VO(SO4)·3H2O (P21/c): theory against experiment

### Volume
| source | value | notes |
|---|---|---|
| r²SCAN+U+rVV10 | 9.44 Å³/atom | calculated |
| measured | 9.90 Å³/atom | diffraction |